Simulation summary

According to HSE06@PBE, MgZn5O6 (P31m) (-2.25% biaxial strain in the (0001) plane) has a calculated smallest direct gap of 2.851 eV. According to HSE06@PBE, YNbO4 (Pmc21) has a calculated smallest direct gap of 4.978 eV. In the lab, YNbO4 (C2/c) shows a band gap of 4.1 eV. According to PBEsol, a two-dimensional structure of O₂PbSn (uniaxially strained by +0.75% along a shortest lattice vector) has a calculated smallest direct gap of 2.658 eV. At the HSE06@PBE level, trigonal ordered Cd₀.₂₅Zn₀.₇₅S (P3m1, #156) shows a calculated smallest direct gap of 2.678 eV. Measurements on Cd0.25Zn0.75S (alloy, P63mc) find a band gap of 3.2 eV (film, optical absorption). According to WC, PbZnTe2 (P-4m2) has a calculated smallest direct gap of 1.231 eV. According to GLLB-SC, trigonal C₂SiZr (P3m1, #156) has a calculated smallest direct gap of 2.206 eV. At the HSE06 level, CdI2-type HfSe₂ ((0001) plane strained biaxially by +1.5%) shows a calculated smallest direct gap of 2.020 eV. When unstrained HfSe2 (1T, P-3m1) is measured, the smallest direct gap is 2.02 eV (reflectivity). According to HSE06, a two-dimensional structure of Al₃GaIn₂Se₆Te₃ has a calculated smallest direct gap of 1.805 eV. According to HSE06, monoclinic ordered Ba₀.₅Sr₀.₅TiO₃ (Pm, #6) (uniaxial [010] strain of +2.25%) (remark: doubtful: the cells may differ in a second way, such as a distortion that only some of them made, so their differences needn't come from the stated change) has a calculated smallest direct gap of 3.581 eV. When Ba0.5Sr0.5TiO3 (alloy, Pm-3m) is measured, the smallest direct gap is 3.96 eV (film, optical transmittance). According to HSE06, tetragonal ILaNaP (P4/mmm, #123) has a calculated smallest direct gap of 0.709 eV. At the LAK level, cubic O₆ScSn₂Ta (Fm3̄m, #225) (pressure: 5 GPa) shows a calculated smallest direct gap of 2.448 eV. According to HSE06@PBE, colquiriite AlCaF₆Li (under biaxial strain of +1.5% in the (0001) plane, other dimensions fixed) has a calculated smallest direct gap of 10.02 eV. Experiment gives unstrained AlCaF6Li (Li2ZrF6 type, P-31c) a band gap of 12.65 eV. According to GW (G₀W₀@PBE), orthorhombic GePbSSe (Pmc2₁, #26) ((010) plane strained biaxially by -1.5%) has a calculated smallest direct gap of 1.166 eV. At the PBEsol level, tetragonal N₁₁Na₃V₆ (P4bm, #100) ((100) plane strained biaxially by +3.6%) shows a calculated smallest direct gap of 1.155 eV. According to PBE, orthorhombic ordered CsAuBr₂.₅Cl₀.₅ (Fmm2, #42) ((001) plane strained biaxially by +3%) has a calculated smallest direct gap of 0.979 eV. According to HSE06@PBE, tetragonal MgO₃Pb₂ (P4mm, #99) has a calculated smallest direct gap of 2.865 eV.